First-principles data

Measurements on W (Im-3m) find a volume of 15.85 Å³/atom (diffraction).
Q: What does GGA-PBE give for W?
A: The average volume per atom is 16.0 Å3/atom.

Task: estimate the PET-OMat-S (machine-learned potential) result for N3NbTaTi [Imm2] (shear strain of +2.4% between the [010] and [100] directions).
Answer: strain energy 1.559 meV/atom and shear stress 2.004 GPa

Task: estimate the GGA-PBE result for Al3As2Sb [I-4m2] (biaxial ε_∥ = +2%, (001) plane) (remark: without LO-TO splitting).
Answer: ω_max(Γ) 346 cm⁻¹

Q: What does GGA-PBE give for Ba2Se6SnTi [Pmm2]?
A: The mass per unit volume is 4.868 g/cm^3, the ⟨d_NN⟩ is 2.672 angstrom, the cell parameter a is 4.939 angstrom, the unit-cell edge length b is 9.984 angstrom, the lattice constant c is 6.330 angstrom and the average of the 6 shortest interatomic distances from the Sn site is 2.884 angstrom.

Task: estimate the LDA result for CuO6Sn5 [Pm].
Answer: N(E) within ~0.4 eV of E_F 0.182 states/eV per atom

Task: estimate the PET-OMat-S (machine-learned potential) result for Cr4MoCAs4 [P3m1].
Answer: bulk modulus B_0 165 GPa

In experiments on Rh3W (P63/mmc), the volume is 14.00 Å³/atom (diffraction).
Task: estimate the GGA-PBEsol result for Rh3W [P6_3/mmc].
Answer: average volume per atom 13.9 Å3/atom

Q: What does optB86b-vdW give for In3AlAs4 [Cm]?
A: The average volume per atom is 27.4 Å3/atom.